Calculated properties

compound & symmetry & system & theory & remark & result & measured \\
\hline
monoclinic Sr2ZnPBi (010) surface & P2_1/m, No. 11 & slab thickness = 4.5 Å & HISS+SOC & - & computed smallest direct gap 1.574 eV & - \\
NbS3-I & - & - & rev-vdW-DF2 & - & computed smallest direct gap 0.498 eV & NbS3 (type II, P21/m): band gap = 0.38 eV (Peierls (CDW) gap 2Δ, below the Peierls transition, resistivity) \\
BaAl2Ti2O8 & P-3 & (10-11) surface, 12.3 Å film & hybrid DFT (HSE06) & - & computed smallest direct gap 5.796 eV & - \\
rhombohedral Zr2HfS6 & R-3, No. 148 & nanosheet, 1L & N12-SX & - & computed smallest direct gap 2.653 eV & - \\
FrNa2SbS4 & I-42m & (100) surface, 3.7 Å film & hybrid DFT (HSE06) & - & computed smallest direct gap 3.223 eV & - \\
rhombohedral ordered Ga0.8Al0.2P (11-20) surface & R3m, No. 160 & slab thickness = 5.8 Å & HSEsol & - & computed smallest direct gap 1.217 eV & - \\
AgIn2SbTe2 & Cmc21 & (110) surface, 13.7 Å film & r2SCAN+D4 & - & computed smallest direct gap 0.676 eV & - \\
monoclinic LiPoO2Br (010) surface & P2_1/m, No. 11 & slab thickness = 4.1 Å & HSEsol & - & computed smallest direct gap 3.911 eV & - \\
tetragonal Cs2TeI4 & I4/mmm, No. 139 & - & HISS & - & computed smallest direct gap 2.859 eV; hole mass (harmonic mean over directions) 4.924 m_e & - \\
orthorhombic Ga5N2P3 (100) surface & Imm2, No. 44 & slab thickness = 5.4 Å & HSEsol & - & computed smallest direct gap 1.783 eV & - \\
monoclinic ZnCaAs (010) surface & C2/m, No. 12 & slab thickness = 4.2 Å & TM & - & computed smallest direct gap 0.689 eV & - \\
Mg2Cd2S3Se & Cm & - & hybrid DFT (HSE06) & - & computed smallest direct gap 2.780 eV & - \\
trigonal TiCsO6I & P312, No. 149 & - & HISS+SOC & - & computed smallest direct gap 4.634 eV & - \\
trigonal Al2In2NP3 (11-20) surface & P3m1, No. 156 & slab thickness = 7.7 Å & HSE12s & - & computed smallest direct gap 1.910 eV & - \\
tetragonal ordered In0.6Ga0.4P & I-4m2, No. 119 & - & DFT (LDA) & - & computed smallest direct gap 0.613 eV & - \\
monoclinic AgCsS3 (001) surface & C2/c, No. 15 & slab thickness = 10.3 Å & DFT (r2SCAN) & - & computed smallest direct gap 1.904 eV & - \\
rhombohedral B2PSb (11-20) surface & R3m, No. 160 & slab thickness = 8.6 Å & sX-LDA & - & computed smallest direct gap 0.944 eV & - \\
rhombohedral HgCd4S4Se (11-20) surface & R3m, No. 160 & slab thickness = 8.3 Å & hybrid DFT (HSE06) & - & computed smallest direct gap 2.260 eV & - \\
antifluorite Mg2Ge & - & - & hybrid DFT (HSE06) & - & computed smallest direct gap 1.790 eV & smallest direct gap = 1.64 eV \\
orthorhombic HgSe (100) surface & Pmn2_1, No. 31 & slab thickness = 3.9 Å & hybrid DFT (HSE06) & - & computed smallest direct gap 1.743 eV & bulk HgSe (F-43m): band gap = 0.0 eV (zero-gap material) \\
monoclinic ordered PtS0.5Te1.5 & C2/m, No. 12 & nanosheet, 1L & rVV10 & - & computed smallest direct gap 0.517 eV & - \\
tetragonal ScSrAs (100) surface & P4/nmm, No. 129 & slab thickness = 6.4 Å & hybrid DFT (HSE06) & doubtful & computed smallest direct gap 0.366 eV & - \\
Ba2Se3 & P-1 & (010) surface, 19.6 Å film & hybrid DFT (HSE06) & - & computed smallest direct gap 2.429 eV & - \\
rhombohedral InBiF6 & R-3, No. 148 & - & DFT (LDA) & - & computed smallest direct gap 4.298 eV & - \\
tetragonal Cu2MgGeSe4 & I-42m, No. 121 & - & DFT (r2SCAN) & - & computed smallest direct gap 0.462 eV & - \\
SrCuAs & P63/mmc & (11-20) surface, 8.4 Å film & hybrid DFT (HSE06) & - & computed smallest direct gap 1.143 eV & - \\
rhombohedral TiSrO3 (11-20) surface & R-3, No. 148 & slab thickness = 10.7 Å & HISS & - & computed smallest direct gap 6.032 eV & bulk TiSrO3 (cubic perovskite, Pm-3m): smallest direct gap = 3.75 eV (Γ-Γ) \\
PbInBa2P & - & (010) surface slab, approximately 10 Å thick, indexed in the unit cell of the ordered structure & hybrid DFT (HSE06) & - & computed smallest direct gap 0.465 eV & - \\
trigonal LuLiSTe (11-20) surface & P3m1, No. 156 & slab thickness = 10.2 Å & hybrid DFT (HSE06) & - & computed smallest direct gap 2.831 eV & - \\
monoclinic Pb3SSe2 (010) surface & P2_1/m, No. 11 & slab thickness = 8.5 Å & DFT (r2SCAN) & - & computed smallest direct gap 1.549 eV & - \\
monoclinic ordered In0.4Al0.6As & Cm, No. 8 & - & hybrid DFT (HSE06) & - & computed smallest direct gap 1.663 eV & - \\
tetragonal Cu2SrSiS4 (100) surface & I-42m, No. 121 & slab thickness = 15.3 Å & hybrid DFT (HSE06) & - & computed smallest direct gap 2.527 eV & bulk Cu2SrSiS4 (P31): smallest direct gap = 3.4 eV (powder, diffuse reflectance) \\